Q: What does r2SCAN give for RbAlMo2O8 [P-3m1]?
A: The shear modulus is 29 GPa and the Young's modulus is 70 GPa.

Task: estimate the PBE result for PtTi [No. 63].
Answer: shear modulus 41.8 GPa and Young's modulus 116 GPa

Task: estimate the r2SCAN+rVV10 result for F<sub>7</sub>TlW [No. 146].
Answer: shear modulus 9 GPa and Young's modulus 25 GPa

Task: estimate the r2SCAN result for NbW8Cr [P4/mmm].
Answer: shear modulus 137 GPa and Young's modulus 356 GPa

Task: estimate the r2SCAN result for EuRuRhP2 [I-4m2].
Answer: shear modulus 47 GPa and Young's modulus 121 GPa

Q: What does r2SCAN+rVV10 give for AlSiTe3 [P-31m]?
A: The shear modulus is 18 GPa and the Young's modulus is 46 GPa.

Task: estimate the r2SCAN result for VPd2 [Immm] (no spin).
Answer: shear modulus 81 GPa and Young's modulus 215 GPa

Task: estimate the r2SCAN result for Rh<sub>3</sub>Sn [No. 194].
Answer: shear modulus 82 GPa and Young's modulus 218 GPa

Task: estimate the PBE result for Ni<sub>3</sub>Sc<sub>2</sub>Si [No. 194].
Answer: shear modulus 76 GPa and Young's modulus 193 GPa

Task: estimate the r2SCAN result for ordered InSb<sub>0.5</sub>As<sub>0.5</sub> [No. 115].
Answer: shear modulus 25 GPa and Young's modulus 64 GPa

Task: estimate the r2SCAN result for Cu<sub>6</sub>LaSr<sub>2</sub> [No. 191].
Answer: shear modulus 19.9 GPa and Young's modulus 53.6 GPa

Q: What does PBE give for B<sub>4</sub>Be [No. 58]?
A: The shear modulus is 141 GPa and the Young's modulus is 345 GPa.

Q: What does r2SCAN give for AlMoO<sub>4</sub> [No. 12]?
A: The shear modulus is 147 GPa and the Young's modulus is 370 GPa.

Q: What does r2SCAN give for CaO<sub>6</sub>V<sub>2</sub> [No. 12]?
A: The shear modulus is 29 GPa and the Young's modulus is 68 GPa.

Task: estimate the r2SCAN result for BC<sub>5</sub>La [No. 38].
Answer: shear modulus 117 GPa and Young's modulus 287 GPa

Q: What does r2SCAN give for B<sub>2</sub>GdOs<sub>3</sub> [No. 191]?
A: The shear modulus is 128 GPa and the Young's modulus is 331 GPa.

Q: What does r2SCAN+rVV10 give for anti-K2NiF4-type Ca<sub>4</sub>OSb<sub>2</sub>?
A: The shear modulus is 38 GPa and the Young's modulus is 93 GPa.

Task: estimate the r2SCAN result for MnTa [No. 221].
Answer: shear modulus 129 GPa and Young's modulus 332 GPa

Task: estimate the PBE result for ErOs<sub>3</sub>Si<sub>2</sub> [No. 74].
Answer: shear modulus 71 GPa and Young's modulus 190 GPa

Task: estimate the r2SCAN result for B<sub>6</sub>Ti<sub>2</sub>V [No. 191].
Answer: shear modulus 260 GPa and Young's modulus 591 GPa

Task: estimate the r2SCAN+rVV10 result for ordered Mg<sub>0.5</sub>Hg<sub>0.25</sub>Zn<sub>0.25</sub>Po [No. 31].
Answer: shear modulus 11 GPa and Young's modulus 31 GPa

Task: estimate the r2SCAN+rVV10 result for C<sub>2</sub>F<sub>5</sub>Si [No. 2].
Answer: shear modulus 18 GPa and Young's modulus 44 GPa

Experimentally, CoLiO2 (R-3m) has a shear modulus of 80 GPa (pulse-echo ultrasound) and a Young's modulus of 191 GPa (nanoindentation).
Q: What does PBE give for O3-CoLiO2?
A: The shear modulus is 83 GPa and the Young's modulus is 209 GPa.

Q: What does PBE give for B<sub>7</sub>CLa<sub>2</sub> [No. 100] (non-spin-polarized)?
A: The shear modulus is 165 GPa and the Young's modulus is 380 GPa.

Task: estimate the r2SCAN+rVV10 result for ordered TlI<sub>0.5</sub>Br<sub>0.5</sub> [No. 166].
Answer: shear modulus 7 GPa and Young's modulus 18 GPa

Task: estimate the PBE result for B<sub>2</sub>C<sub>2</sub>Mg [No. 164].
Answer: shear modulus 172 GPa and Young's modulus 409 GPa

Q: What does PBE give for N<sub>2</sub>RbTa [No. 166]?
A: The shear modulus is 85 GPa and the Young's modulus is 207 GPa.

Q: What does r2SCAN+rVV10 give for Sn3Ir2S3 [R-3]?
A: The shear modulus is 61 GPa and the Young's modulus is 155 GPa.

As measured, MgAl2O4 (Fd-3m) has a shear modulus of 112 GPa (ceramic, 298 K, dense, grain size 10 um) and a Young's modulus of 238 GPa (ceramic).
Task: estimate the r2SCAN result for MgAl2O4 [R3m].
Answer: shear modulus 114 GPa and Young's modulus 287 GPa

Q: What does r2SCAN give for Mn4FeBe7 [P-3m1]?
A: The shear modulus is 132.5 GPa and the Young's modulus is 287 GPa.

Task: estimate the r2SCAN result for CuGeZr [No. 62].
Answer: shear modulus 79 GPa and Young's modulus 200 GPa

Task: estimate the r2SCAN result for Li8SnSi [R3m].
Answer: shear modulus 20 GPa and Young's modulus 47 GPa